Computed values

Hf₃Co₂Ag₃ (No. 189) by r2SCAN -> D_calc 12.03 g/cm³, average nearest-neighbour interatomic distance 2.681 Å, lattice parameter along the a axis 7.084 Å, c-axis lattice parameter 3.103 Å, average Ag-site bond length (12 nearest neighbors) 2.950 Å
Ca₂YSe₃ (No. 164) by r2SCAN -> calculated VBM–CBM gap 0.00 eV
VCrMoMn (No. 131) by SevenNet-l3i5 (machine-learned potential) -> elastic constant C44 92.89 GPa, Poisson's ratio (Voigt–Reuss–Hill average) 0.357, isotropic aggregate VP 6.301 km/s, vt (polycrystal) 2.971 km/s, Debye characteristic temperature from elastic data 424.3 K
In₈PAs₄Sb₃ (No. 160) by r2SCAN -> formation energy from the elements -0.30 eV atom⁻¹
CuPt₂CoAl₄ (No. 65) by r2SCAN -> volume per atom 13.3 Å³/atom
AsS (No. 15), at a pressure of 4.5 GPa by GW (G0W0 from r2SCAN) -> calculated minimum direct energy gap 1.735 eV
Gd2C (R-3m) by PBEsol+SOC -> net magnetization 5.06 μB per atom; vs measured: saturation moment per atom = 5.2 μB (anti-CdCl2-type layered rhombohedral, single crystal, 2 K, vibrating sample magnetometry)
CuAgSi₄Sb₆ (No. 8) by SevenNet-0 (machine-learned potential) -> GH 9.93 GPa, Hill Young's modulus EH 28.03 GPa, Poisson's ratio (Voigt–Reuss–Hill average) 0.411, isotropic aggregate VP 3.620 km/s, vt (polycrystal) 1.407 km/s, Debye characteristic temperature from elastic data 156.5 K